Simulation summary

[r2SCAN] BiIn3Te2 (space group I4/mmm): mean atomic volume = 30.4 Å3/atom
[r2SCAN+rVV10] Bi2MnSe4 (bismuth manganese selenide) (space group C2/m): conduction-band density of states effective mass = 0.56 m_e, m*_DOS,h = 0.76 m_e, minimum energy separation to the next conduction band for states near the CBM = 0.09 eV, minimum directional electron effective mass = 0.17 m_e, heaviest principal electron mass = 0.93 m_e, splitting between the spin-up and spin-down conduction band minima = 0.00 eV
[LDA] Cu7Ag (space group Fm-3m), compare: elements: DFT-LDA atomic volume = 11.61 Å3/atom, E_form calculated within the LDA = 0.062 eV per atom
[HSEsol] TiSn2O4 (space group P42/mbc): calculated direct band gap = 1.92 eV, calculated band gap in the presence of spin-orbit coupling = 1.88 eV, volumetric mass density = 5.56 g/cm3, energy relative to competing phases = 45 meV/atom; vs expt.: band gap = 1.5 eV (powder, surface photovoltage spectroscopy), optical gap = 1.5 eV (roughly, the onset of the photovoltage, at an unstated temperature, by surface photovoltage spectroscopy, on a powder)
[r2SCAN] Ru2B (ruthenium boride) (space group P-3m1): formation energy = 0.10 eV per atom
[r2SCAN] FeCo5Ga4 intermetallic (space group P4/mmm): maximum local moment m_max = 3.09 μ_B, magnetization = 0.51 T, magnitude of the spin polarization at the Fermi level = 5 %, energy advantage of parallel spin alignment over the best alternative arrangement = 118 meV per magnetic atom
[HSE06] ilmenite ZnSnO3: calculated band-gap energy = 3.43 eV; vs expt.: optical gap = 3.7 eV (at an unstated temperature, by optical absorption)
[r2SCAN+rVV10] HfGeTe (space group P4/nmm), spin polarization neglected: calculated band-gap energy = 0.00 eV